Simulation summary

MnFePt2Sb2 (P-4m2) by DFT (r2SCAN) → magnetic moment 1.45 μ_B/atom
Pt5HgP (P4/mmm) by DFT (r2SCAN) → density 18.00 g/cc, energy above the convex hull of competing phases -5 meV atom⁻¹, atomization energy per atom 4.86 eV per atom, density of states at the Fermi level 0.39 per eV per atom
Ca2Cu6P5 (I4/mmm), no spin by DFT (r2SCAN) → volume per atom 15.0 Å³ per atom
UB12 (uranium dodecaboride) (P-3m1) by DFT-PBE → heat of formation -0.15 eV per atom [experiment: UB12 (Fm-3m): formation enthalpy -103.5 kcal/mol, or -0.3452 eV/atom (298 K)]
Ca3Cu2Zn2P4 (P-3m1) by DFT-PBE → volume per atom 18.9 Å³ per atom [experiment: volume 18.71 Å³/atom (diffraction)]
Hg7Te3 (Cmc2_1), no spin by DFT (r2SCAN) → density 8.93 g/cc, atomization energy per atom 1.10 eV per atom, density of states at the Fermi level 0.011 per eV per atom
KAg2VS4 (Ama2) by hybrid DFT (HSE06) → calculated band-gap energy 1.90 eV
LiNiCr3S6 (R3) by DFT (r2SCAN) → heat of formation -1.02 eV per atom
LaIrPtBeSi (P4/nmm) by DFT-PBE → magnetic moment 0.00 μ_B/atom
Ni2SbTe2 (P6_3/mmc) by DFT (r2SCAN) → density 7.55 g/cc, energy above the convex hull of competing phases -36 meV atom⁻¹, atomization energy per atom 3.55 eV per atom, density of states at the Fermi level 0.44 per eV per atom
Hg2FeWO6 (C2/m) by r2SCAN+U → density 5.09 g/cc, energy above the convex hull of competing phases 200 meV atom⁻¹
MgC2 (magnesium acetylide) (P4_2/mnm) by hybrid DFT (HSE06) → calculated band-gap energy 3.79 eV
VH2 (I4/mmm) by DFT (r2SCAN) → heat of formation -0.28 eV per atom
CuPF6 (copper(I) hexafluorophosphate) (R-3) by DFT (r2SCAN) → compression modulus 24 GPa
LaScSb (I4/mmm), no spin by DFT (r2SCAN) → heat of formation -1.01 eV per atom
monoclinic lithium iron silicate (P2_1/c) by r2SCAN+U → heat of formation -2.49 eV per atom
Rb2FeCl4 (I4/mmm) by r2SCAN+U → calculated minimum direct band gap 3.44 eV
double perovskite Cs2BiInBr6 (Fm-3m) by vdW-DF-cx → magnetic moment 0.00 μ_B/atom
BaTiS2 (P2_1/m) by DFT (r2SCAN) → magnetic moment 0.00 μ_B/atom
Ti3Mo2Mn10Al5 (C2/m) by DFT (r2SCAN) → maximum on-site magnetic moment 3.17 Bohr magnetons, magnetization 0.97 T, absolute DOS spin polarization at EF 8 %
NaMgI3 (R-3) by DFT (r2SCAN) → magnetic moment 0.00 μ_B/atom
YHf2TaN4 (P6_3/mmc) by DFT (r2SCAN) → volume per atom 11.9 Å³ per atom
YMgB8 (Cmmm) by DFT (r2SCAN) → modulus of rigidity (G) 100 GPa, elastic modulus 249 GPa
Cs2LiLuI6 (Fm-3m) by DFT (r2SCAN) → density 4.73 g/cc, energy above the convex hull of competing phases 10 meV atom⁻¹, atomization energy per atom 3.12 eV per atom
ThClF3 (C2/m) by r2SCAN+rVV10 → magnetic moment 0.00 μ_B/atom
URuGe (Pnma) by DFT (r2SCAN) (remark: the magnetic order is undecided) → magnetic moment 0.66 μ_B/atom
HfIr3B (Pm-3m) by DFT-PBE → magnetic moment 0.00 μ_B/atom
ScCo2Zn (Fm-3m) by DFT (r2SCAN) → maximum on-site magnetic moment 1.08 Bohr magnetons, magnetization 0.00 T, absolute DOS spin polarization at EF 0.0 %, energy of the lowest non-ferromagnetic order relative to the ferromagnetic state -62 meV per magnetic atom
CaLu2HfO6 (R3) by hybrid DFT (HSE06) → heat of formation -3.52 eV per atom
W4CrGaB2 (I4/mcm) by DFT (r2SCAN) → density 14.78 g/cc, energy above the convex hull of competing phases 55 meV atom⁻¹, atomization energy per atom 6.51 eV per atom, density of states at the Fermi level 0.47 per eV per atom
Rb2NaRhF6 (Fm-3m) by DFT-PBE → magnetic moment 0.00 μ_B/atom
YPd2Sb (Fm-3m), (110) face by DFT (r2SCAN) → work function 3.45 eV